1. rock-salt HfN in Fm-3m: PBE mean atomic volume 12 Å3/atom; vs measured: volume = 11.53 Å³/atom (diffraction)
2. Ga6N5P in P3m1, trigonal, (0001) in-plane biaxial strain of +1%: PBEsol mean atomic volume 13 Å3/atom
3. K2TlInO2Se2 in Pmm2, orthorhombic: PBEsol mean atomic volume 26 Å3/atom
4. LaPbAlTiO6 in F-43m, cubic, uniaxial strain ∥ [001]: +2%: MACE-MPA-0+D3(BJ) (machine-learned potential) mean atomic volume 12 Å3/atom
5. Sr2TiSnO6 in I4/m, tetragonal: MACE-MPA-0 (machine-learned potential) mean atomic volume 13 Å3/atom
6. SrMg2Sb2 in P-3m1, trigonal: SevenNet-l3i5 (machine-learned potential) mean atomic volume 31 Å3/atom; vs measured: volume = 29.96 Å³/atom (diffraction)
7. hcp Cu in P63/mmc, hexagonal, uniaxial strain ∥ [11-20]: +3%: PBE mean atomic volume 12 Å3/atom; vs measured: unstrained Cu (Fm-3m): volume = 11.81 Å³/atom (diffraction)
8. KNbO3 in Pm-3m, +2% biaxial strain in the (001) plane: PET-MAD-S 1.6+D3(BJ) (machine-learned potential) mean atomic volume 13 Å3/atom; vs measured: unstrained KNbO3 (P4mm): volume = 12.98 Å³/atom (diffraction)
9. Y3TlZnP4 in P-43m, -0.8% biaxial strain in the (001) plane: PET-OMAD-S (machine-learned potential) mean atomic volume 29 Å3/atom
10. NbSSe in P-3m1: PBE+D3(BJ) mean atomic volume 20 Å3/atom
11. SrCaRu2O6 in I-42m, +1% biaxial strain in the (001) plane: PBEsol mean atomic volume 12 Å3/atom
12. LiBS2 in I-42d, tetragonal: PBE mean atomic volume 15 Å3/atom